| compound | space group | system | lab value | functional | remark | result |
|---|---|---|---|---|---|---|
| bare anatase-phase TiO2 (101) substrate | - | O atom (bonded to H and C; donating an H bond to O) of intact adsorbed HCOOH, 0.86 nm⁻² coverage | - | HSE06 ΔSCF on r2SCAN+rVV10 geometries | - | binding energy Eb of the oxygen 1s level with respect to the vacuum level of the surface without adsorbates (calibrated to one measured line) 539.23 eV; O 1s chemical shift referenced to the substrate's own O 1s line 3.58 eV |
| amorphous InGaZnO4 | - | In atom (bonded to 4 O; to 5 O without the defect; 2.33 Å from the defect) at an O vacancy (charge +2; the missing O was bonded to 2 In and 1 Ga; nearest metals In at 2.3 Å, In at 2.5 Å, Ga at 3.0 Å, In at 3.2 Å and Ga at 3.4 Å) | - | DFT (r2SCAN) | not checked against measurements; a learned potential made the glass; without the cell's charged background, about 0.2 eV higher per unit of positive charge; with the core hole its sign may differ | initial-state indium 1s core-electron binding energy minus its mean value in the film without defects 0.76 eV; change in the atom's initial-state In 1s binding energy on introducing the defect 0.51 eV |
| dissociation of SiHCl3 into SiHCl2 and Cl in the gas phase | - | - | - | ωB97M-V//ωB97X-D3(BJ) | not checked against measurements | dissociation energy at 0 K 4.79 eV |
| the gas-phase dissociation AlCl(NCO)⁻ → Al(NCO)⁻ + Cl | - | - | - | ωB97M-V//ωB97X-D3(BJ) | not checked against measurements | ΔE_diss(0 K) 5.25 eV |
| AlN(10-10) passivated with one NH2 group on every outermost Al and one H atom on every outermost N | - | band of the N-H stretch of weakly hydrogen-bonded NH bonded to three Al (one mode per cell) at the reacting site after the step N-H* + SiMe3(NMe2) → N-SiMe3* + HNMe2, cell area 0.9 nm² | - | DFT-PBEsol | the product may have lower forms | harmonic vibrational frequency 3267 1/cm |
| a shorted capacitor of tetragonal (P4mm) BaTiO3 (001) between TiC(001) electrodes | - | 17 cation planes thick, ending in TiO2, rock-salt TiC strained to fit the film, abrupt single-domain model, at the interface that the polarization points toward | - | r2SCAN+rVV10 | not checked against measurements; the electrode is strained by up to 8.2% | interplanar distance from the film's interfacial cation layer to the nearest electrode plane 2.16 Å; first-layer buckling of the electrode 0.24 Å; Bader charge per unit area of the electrode half nearer the interface 1.18 e/nm²; average atoms-in-molecules (AIM) charge q(O) of the film's outermost oxygen -1.28 e; largest outward offset of the film's O from its terminal cation layer 0.01 Å |
| zincblende BAs | - | Y incorporated on the B sublattice (Y_B), neutral charge state, relaxed off-site Y, interstitial-vacancy-like configuration | - | DFT-PBEsol | from a small supercell, whose images affect the defect strongly | on-site spring constant k_min of yttrium in the most compliant direction 7.6 eV/Å²; on-site force constant of Y along the intermediate principal axis 22.6 eV/Å²; Y self-force constant along the stiffest principal axis 22.6 eV/Å² |
| first intermediate in the aqueous cleavage of the B-O bond of B(OH)F-OSi(OH)3 (a cluster model of borosilicate glass) by HF | - | 3 further explicit waters, etchant at 1 mol/L, associative path; at this point: adduct | - | B3LYP-D4/C-PCM | - | length of the B–O bond to the leaving group 1.432 Å |
| a-In–Ga–Zn–O with cation ratio In:Ga:Zn = 4:1:1 | - | In atom (bonded to 5 O; 3.85 Å from the defect) at interstitial H (charge -1; as H on metal; nearest metals In at 1.9 Å, In at 2.1 Å, In at 2.9 Å, In at 3.0 Å and Zn at 3.4 Å) | - | DFT (r2SCAN) | such values missed their lab check, which had only other elements; a learned potential made the glass; usually not the lowest form at this charge | nuclear quadrupole interaction constant C_Q(¹¹⁵In) -140 MHz; electric field gradient asymmetry parameter 0.66 |
| co-substituted antipolar Pbca-Hf0.5Zr0.5O2 with Ga at a cation fraction of 3.12% and F at an anion fraction of 1.56% | - | fully relaxed, single Zr16Hf15GaO63F SQS | - | DFT-PBEsol | not checked against measurements | energy relative to the polar orthorhombic Pca2_1 phase -9.9 meV per formula unit |
| SiO2 (amorphous, 4.1 surface OH per nm²) | - | F atom (in F3W; bonded to W; accepting an H bond from O; one of 3 alike) of the adsorbed product of the step O-H* + (O)2WF4* → (O)3WF3* + HF (earlier: WF6 binds at O-H and loses F as HF, then the grafted group loses F as HF to another O-H), 0.69 nm⁻² coverage | - | PBEsol ΔSCF on r2SCAN+rVV10 geometries | its lab check passed, but had no case like this; one small patch, and a learned potential made the glass; the surface is metastable, as it has a lower form; the product may have lower forms | binding energy Eb of the fluorine 1s level with respect to the vacuum level of the surface without adsorbates (calibrated to one measured line) 691.52 eV |
| cubic BN | - | O in an interstitial position (O_i), charge state +1, 1 unpaired electron, free-carrier scattering neglected, defect concentration 1 × 10²⁰ cm⁻³ | - | r2SCAN + T-matrix and Boltzmann transport | this method missed its lab check on dopants that give free carriers; the defect's scattering is probably a little low; leaves out scattering by the defect's spin or reorientation | 300 K lattice thermal conductivity with phonon MFPs boundary-limited to 20 nm 55.9 W/m-K; 300 K lattice thermal conductivity with phonon MFPs boundary-limited to 100 nm 137 W/m-K; 300 K lattice thermal conductivity with phonon MFPs boundary-limited to 1000 nm 264 W/m-K |
| the reaction Ti(NH)Cl3* → TiNCl3* + H* on N/Ti-terminated TiN(100) | - | - | - | r2SCAN+rVV10//rev-vdW-DF2 | this method puts whole depositions too far uphill | energy change of the surface reaction, each species adsorbed on its own 0.87 eV |
| Σ13 (320)[001] symmetric tilt grain boundary in rock-salt ZrN | - | - | - | DFT (r2SCAN) | not checked against measurements | ideal fracture energy referenced to plain, relaxed crystal surfaces 2.89 J/m^2; work of separation of the perfect crystal along the grain boundary planes 4.91 J/m^2 |
| gaseous CuCp(CO) | - | name: carbonyl(cyclopentadienyl)copper | - | ωB97X-D3(BJ) | - | zero-point energy 2.503 eV |
| bare RuAl(110) | - | surface Ru atom (bonded to 6 Al and 4 Ru, and to N of the adsorbate; 0.3 Å above the adsorbate-free surface's top heavy atom; one of 2 alike) beside intact adsorbed ZrCp(NMe2)3, coverage 1.00 per nm² | - | PBEsol ΔSCF on r2SCAN+rVV10 geometries | its lab check passed, but had no case like this; its calibration, in a metal, may not carry over | Ru 3d5/2 binding energy (referenced to the Fermi level, calibrated to one measured line) 278.97 eV |
| tungsten-doped R3m InGaZnO4 with a dopant concentration of 3.1×10²¹ cm⁻³ (25% of the indium sites) | - | crystal with separate Ga and Zn layers, neutral dopants in a periodic supercell, undoped r2SCAN lattice parameters, without SOC | - | HSE06 on r2SCAN geometries | not checked against measurements; dopant states pin the Fermi level, so the carrier count is an estimate | rms electron–defect scattering matrix element of the dopant multiplied by supercell volume Ω, for q = 1.12 Å⁻¹ at 2.69 eV from the conduction band edge 20 eV Å³ |
| LaRh3 | R-3m | r2SCAN-relaxed structure | - | r2SCAN with spin–orbit coupling + Boltzmann transport with a constant relaxation time | the same calculation in r2SCAN missed its lab check on Hall coefficients for a constant mean free path | ordinary low-field Hall coefficient RH for B ∥ a at 295 K (negative for electrons) 1.56 ×10⁻¹⁰ m³/C; 295 K low-field ordinary Hall coefficient (B along c, electrons negative, holes positive) 2.35 ×10⁻¹⁰ m³/C; ordinary Hall effect (OHE) coefficient averaged over orientations at 295 K (weak field, negative for electrons) 1.82 ×10⁻¹⁰ m³/C |
| O vacancy with two H inside, in amorphous InGaZnO (cation ratio In:Ga:Zn = 2:1:2) | - | averaged across sites | - | HSE06 (relaxed in HSE06) + transition-state theory with r2SCAN prefactors | a learned potential made the glass; not checked against measurements | lg(k/s⁻¹) for the lowest-barrier H jump from metal to metal at 100 °C in charge state 0 5.4; lg(k/s⁻¹) for the lowest-barrier H jump from metal to metal at 250 °C in charge state 0 7.6; lg(k/s⁻¹) for the lowest-barrier H jump from metal to metal at 400 °C in charge state 0 8.8 |
| oxygen vacancy with incorporated fluorine near the interface between amorphous Al2O3 and the amorphous InGaZnO4 beneath it | - | 5.1 Å deep in a-Al2O3, measured from interface 2 | - | hybrid DFT (HSE06) | one site in one model; includes a wider rearrangement of the stack; a lower structure may be missing; not checked against measurements | binding energy with respect to atomic F (positive = exothermic binding) at EF = EV of amorphous InGaZnO4 1.79 eV; binding energy with respect to atomic F (positive = exothermic binding) at EF = EV + Eg/2 of amorphous InGaZnO4 3.10 eV; energy released on binding a free F atom, with the Fermi level at the conduction-band minimum of amorphous InGaZnO4 4.41 eV |
| cubic Sc2O3 | Ia-3 | C incorporated on the Sc sublattice (C_Sc), at the 24d position, 6 × O at ⟨d⟩ = 2.12 Å | - | hybrid DFT (HSE06) | the host's gap may be too narrow; this method missed its lab check | (+/−) level relative to the valence band maximum 3.90 eV; (+/−) level's depth below the conduction band minimum 1.81 eV |
| amorphous Ga2O3 | - | Ga atom (with a share of the trapped electrons; neighbours O at 1.84, 1.94 and 1.95 Å; nearest metal Ga at 2.49 Å; 1.6 Å from the defect) at an O vacancy (charge 0; the missing O was bonded to 3 Ga; nearest metals Ga at 1.6 Å, Ga at 1.6 Å, Ga at 1.9 Å, Ga at 3.4 Å and Ga at 3.5 Å) | - | DFT (r2SCAN) | such values missed their lab check; a learned potential made the glass; the sign means little, as η is near 1 | ⁷¹Ga quadrupole coupling C_Q (eQV_zz/h) -23.8 MHz; electric field gradient asymmetry parameter 0.94 |
| PdF2 | Pbca | - | PdF2 (P42/mnm): formation enthalpy -495 kJ/mol (at 298 K, by solution calorimetry) | RPBE//rev-vdW-DF2 | not checked against measurements; counts from a falsely ferromagnetic state of an element; open d shells are described poorly without a U | ΔHf -1.01 eV per atom |
| an extra Au atom in amorphous As2Se3 | - | charge +1, mean over cells | - | DFT (r2SCAN) | a learned potential made the glass; the guest binds to a flaw of the glass in some cells | Bader charge of Au in the initial state of the migration 0.03 e; N↑ − N↓ in the initial state of migration 0 μB; distance from Au to its nearest atom at the start of migration 2.45 Å; distortion energy of the amorphous matrix in the initial state of migration 0.36 eV |